DFT results

Q: What does DFT (PBEsol) give for AgAuCl6 (space group P312)?
A: The shear modulus (Hill average) is 10.77 GPa, the Young's modulus (Hill average) is 29.16 GPa, the elastic constant C11 is 45.79 GPa, the elastic constant C12 is 23.12 GPa, the elastic constant C13 is 26.78 GPa and the elastic constant C33 is 57.97 GPa.

Task: estimate the BEEF-vdW result for Cd4SSe2Te (space group Amm2).
Answer: shear modulus (Hill average) 13.59 GPa, Young's modulus (Hill average) 36.62 GPa, Poisson's ratio (Hill average) 0.348, longitudinal speed of sound in a polycrystal 3.372 km/s, transverse speed of sound in a polycrystal 1.630 km/s and elastic Debye temperature 173.3 K

Task: estimate the DFT (PBEsol) result for Ba2AuO2Cl (space group R-3m).
Answer: shear modulus (Hill average) 13.97 GPa, Young's modulus (Hill average) 38.13 GPa, elastic constant C11 74.16 GPa, elastic constant C12 43.29 GPa and elastic constant C13 32.61 GPa

Q: What does DFT (PBEsol) give for SiV5 (space group R-3m)?
A: The shear modulus (Hill average) is 82.44 GPa, the Young's modulus (Hill average) is 216.7 GPa, the Poisson's ratio (Hill average) is 0.314, the longitudinal speed of sound in a polycrystal is 7.123 km/s, the transverse speed of sound in a polycrystal is 3.707 km/s and the elastic Debye temperature is 524.6 K.

Task: estimate the PET-OMat-S (machine-learned potential) result for AlCeGaZn2 (space group Imm2).
Answer: shear modulus (Hill average) 46.97 GPa, Young's modulus (Hill average) 115.5 GPa, Poisson's ratio (Hill average) 0.230, longitudinal speed of sound in a polycrystal 4.592 km/s, transverse speed of sound in a polycrystal 2.721 km/s and elastic Debye temperature 334.8 K

Q: What does MACE-MPA-0 (machine-learned potential) give for Cu2Sc2STe3 (space group C2)?
A: The shear modulus (Hill average) is 25.53 GPa, the Young's modulus (Hill average) is 64.67 GPa, the Poisson's ratio (Hill average) is 0.266, the longitudinal speed of sound in a polycrystal is 3.803 km/s, the transverse speed of sound in a polycrystal is 2.146 km/s and the elastic Debye temperature is 247.6 K.

Task: estimate the MACE-MPA-0 (machine-learned potential) result for Ca6O2Se3 (space group C2/m).
Answer: shear modulus (Hill average) 23.41 GPa, Young's modulus (Hill average) 59.74 GPa, Poisson's ratio (Hill average) 0.276, longitudinal speed of sound in a polycrystal 4.790 km/s, transverse speed of sound in a polycrystal 2.665 km/s and elastic Debye temperature 309.2 K

Q: What does SevenNet-0 (machine-learned potential) give for MnZnSi (space group P4/nmm) (remark: not the ground state)?
A: The shear modulus (Hill average) is 19.76 GPa, the Young's modulus (Hill average) is 55.46 GPa, the elastic constant C11 is 117.9 GPa, the elastic constant C12 is 60.07 GPa, the elastic constant C13 is 91.86 GPa and the elastic constant C33 is 203.9 GPa.

Task: estimate the DFT (PBEsol) result for Pt2SeS (space group Fmmm).
Answer: shear modulus (Hill average) 27.25 GPa, Young's modulus (Hill average) 76.51 GPa, highest zone-centre vibration of the computed cell 399.4 cm⁻¹, Poisson's ratio (Hill average) 0.404, longitudinal speed of sound in a polycrystal 4.005 km/s and transverse speed of sound in a polycrystal 1.609 km/s

Q: What does HSE06+D3(BJ) give for Al2CdCl8Zn (space group P1)?
A: The shear modulus (Hill average) is 7.21 GPa, the Young's modulus (Hill average) is 17.58 GPa, the highest zone-centre vibration of the computed cell is 549.8 cm⁻¹, the energy of mixing from CdAlCl4 and ZnAlCl4 in the P-1 structure is -1.671 meV/atom and the Poisson's ratio (Hill average) is 0.220.

Q: What does PET-OMAD-S (machine-learned potential) give for AsNb2P (space group Pc)?
A: The shear modulus (Hill average) is 83.03 GPa, the Young's modulus (Hill average) is 213.6 GPa, the highest zone-centre vibration of the computed cell is 352.4 cm⁻¹, the energy of mixing from NbAs and NbP in the I41md structure is 16.38 meV/atom, the Poisson's ratio (Hill average) is 0.286 and the longitudinal speed of sound in a polycrystal is 6.129 km/s.

Q: What does PET-OMAD-S (machine-learned potential) give for MgSe6Zn5 (space group P3m1)?
A: The shear modulus (Hill average) is 24.71 GPa, the Young's modulus (Hill average) is 65.06 GPa, the elastic constant C11 is 95.10 GPa, the elastic constant C12 is 45.83 GPa, the elastic constant C13 is 34.90 GPa and the elastic constant C33 is 110.6 GPa.

Task: estimate the PET-OMat-S (machine-learned potential) result for TiMo2TaSi4 (space group Pmm2).
Answer: shear modulus (Hill average) 64.42 GPa, Young's modulus (Hill average) 171.9 GPa, Poisson's ratio (Hill average) 0.334, longitudinal speed of sound in a polycrystal 5.963 km/s, transverse speed of sound in a polycrystal 2.976 km/s and elastic Debye temperature 401.2 K

Q: What does PET-MAD-S 1.6 (machine-learned potential) give for F6MgTl2Zn (space group Fm-3m)?
A: The shear modulus (Hill average) is 36.65 GPa, the Young's modulus (Hill average) is 95.13 GPa, the elastic constant C11 is 122.3 GPa, the elastic constant C12 is 56.46 GPa, the elastic constant C44 is 39.36 GPa and the Poisson's ratio (Hill average) is 0.298.

Q: What does DFT (PBEsol) give for Fe4SiGe3 (space group Im-3m)?
A: The shear modulus (Hill average) is 73.37 GPa, the Young's modulus (Hill average) is 198.2 GPa, the highest zone-centre vibration of the computed cell is 324.2 cm⁻¹, the energy of mixing from FeSi and FeGe in the Pm-3m structure is 27.25 meV/atom, the Poisson's ratio (Hill average) is 0.351 and the longitudinal speed of sound in a polycrystal is 6.078 km/s.

Q: What does PET-OMAD-S (machine-learned potential) give for Sc3In2N5 (space group R-3m)?
A: The shear modulus (Hill average) is 110.4 GPa, the Young's modulus (Hill average) is 277.4 GPa, the elastic constant C11 is 374.5 GPa, the elastic constant C12 is 116.2 GPa, the elastic constant C13 is 97.52 GPa and the elastic constant C33 is 341.6 GPa.

Q: What does DFT (PBEsol) give for In2Ga3As5 (space group Imm2)?
A: The shear modulus (Hill average) is 34.81 GPa, the Young's modulus (Hill average) is 88.04 GPa, the Poisson's ratio (Hill average) is 0.265, the Vickers hardness (empirical estimate) is 5.256 GPa, the longitudinal speed of sound in a polycrystal is 4.466 km/s and the transverse speed of sound in a polycrystal is 2.526 km/s.

Task: estimate the PET-MAD-S 1.6 (machine-learned potential) result for HfIr6Ti (space group Fm-3m).
Answer: shear modulus (Hill average) 174.1 GPa, Young's modulus (Hill average) 425.5 GPa, highest zone-centre vibration of the computed cell 201.2 cm⁻¹, energy of mixing from TiIr3 and HfIr3 in the Pm-3m structure 21.42 meV/atom, Poisson's ratio (Hill average) 0.222 and longitudinal speed of sound in a polycrystal 5.024 km/s

Q: What does GFN1-xTB (tight binding) give for Al3As2P (space group I-4m2)?
A: The shear modulus (Hill average) is 31.26 GPa, the Young's modulus (Hill average) is 81.36 GPa, the elastic constant C11 is 118.1 GPa, the elastic constant C12 is 32.20 GPa, the elastic constant C13 is 54.67 GPa and the elastic constant C33 is 95.31 GPa.

Task: estimate the rVV10 result for HgTeSeS (space group C2/m).
Answer: shear modulus (Hill average) 15.82 GPa, Young's modulus (Hill average) 40.93 GPa, highest zone-centre vibration of the computed cell 298.0 cm⁻¹ and Poisson's ratio (Hill average) 0.294

Task: estimate the PET-OMat-S (machine-learned potential) result for AlCaIr2Ta (space group I-4m2).
Answer: shear modulus (Hill average) 41.24 GPa, Young's modulus (Hill average) 112.3 GPa, elastic constant C11 169.6 GPa, elastic constant C12 111.5 GPa, elastic constant C13 111.3 GPa and elastic constant C33 221.2 GPa

Q: What does DFT (PBEsol) give for CaO (space group P6_3/mmc)?
A: The shear modulus (Hill average) is 35.00 GPa, the Young's modulus (Hill average) is 93.33 GPa, the elastic constant C11 is 123.1 GPa, the elastic constant C12 is 96.27 GPa and the elastic constant C13 is 49.52 GPa.
Measurements on CaO (Fm-3m) find a shear modulus of 81 GPa and a Young's modulus of 181 GPa (polycrystal, 273 K).

Task: estimate the PET-OMAD-S (machine-learned potential) result for AlAs2Bi3In4 (space group Imm2).
Answer: shear modulus (Hill average) 17.05 GPa, Young's modulus (Hill average) 45.14 GPa, Poisson's ratio (Hill average) 0.324, longitudinal speed of sound in a polycrystal 3.186 km/s, transverse speed of sound in a polycrystal 1.626 km/s and elastic Debye temperature 169.9 K

Task: estimate the DFT (LDA) result for Al2InP2Sb (space group Cm).
Answer: shear modulus (Hill average) 36.72 GPa, Young's modulus (Hill average) 94.11 GPa, Poisson's ratio (Hill average) 0.281, Vickers hardness (empirical estimate) 5.545 GPa and longitudinal speed of sound in a polycrystal 5.446 km/s

Task: estimate the PET-OMAD-S (machine-learned potential) result for Bi4Mg5Sr (space group P-3m1).
Answer: shear modulus (Hill average) 18.17 GPa, Young's modulus (Hill average) 46.67 GPa, elastic constant C11 61.25 GPa, elastic constant C12 30.44 GPa, elastic constant C13 19.92 GPa and elastic constant C33 62.30 GPa

Q: What does EAM (force field) give for MoTa2W (space group P4/mmm)?
A: The shear modulus (Hill average) is 94.73 GPa, the Young's modulus (Hill average) is 249.8 GPa, the elastic constant C11 is 330.9 GPa, the elastic constant C12 is 177.2 GPa, the elastic constant C13 is 178.3 GPa and the elastic constant C33 is 333.1 GPa.

Q: What does PET-MAD-S 1.6 (machine-learned potential) give for AgBO2 (space group I-42d)?
A: The shear modulus (Hill average) is 85.65 GPa, the Young's modulus (Hill average) is 224.8 GPa, the elastic constant C11 is 338.0 GPa, the elastic constant C12 is 120.3 GPa, the elastic constant C13 is 154.2 GPa and the elastic constant C33 is 268.9 GPa.

Q: What does PET-MAD-S 1.6 (machine-learned potential) give for Cd2SSe3Zn2 (space group Amm2)?
A: The shear modulus (Hill average) is 21.57 GPa, the Young's modulus (Hill average) is 57.44 GPa, the highest zone-centre vibration of the computed cell is 268.2 cm⁻¹, the Poisson's ratio (Hill average) is 0.331, the longitudinal speed of sound in a polycrystal is 4.042 km/s and the transverse speed of sound in a polycrystal is 2.030 km/s.

Task: estimate the DFT (LDA) result for ZnCN2 (space group R-3m).
Answer: shear modulus (Hill average) 22.71 GPa, Young's modulus (Hill average) 64.32 GPa, highest zone-centre vibration of the computed cell 2106 cm⁻¹ and Poisson's ratio (Hill average) 0.416

Task: estimate the PET-MAD-S 1.6 (machine-learned potential) result for MgZn4Se3Te2 (space group R3m).
Answer: shear modulus (Hill average) 24.28 GPa, Young's modulus (Hill average) 62.92 GPa, elastic constant C11 89.11 GPa, elastic constant C12 33.89 GPa, elastic constant C13 29.44 GPa and elastic constant C33 98.14 GPa

Task: estimate the Stillinger-Weber (force field) result for Cd3Hg2Se4Te2Zn (space group Cm).
Answer: shear modulus (Hill average) 22.52 GPa, Young's modulus (Hill average) 58.76 GPa, highest zone-centre vibration of the computed cell 292.8 cm⁻¹, energy of mixing from Cd2HgSe2Te and Zn2HgSe2Te in the P3m1 structure 5.658 meV/atom, Poisson's ratio (Hill average) 0.305 and longitudinal speed of sound in a polycrystal 3.475 km/s

Task: estimate the PET-OMat-S (machine-learned potential) result for CoV2 (space group I4/mcm).
Answer: shear modulus (Hill average) 65.95 GPa, Young's modulus (Hill average) 178.5 GPa, elastic constant C11 275.6 GPa, elastic constant C12 182.8 GPa, elastic constant C13 136.3 GPa and elastic constant C33 368.5 GPa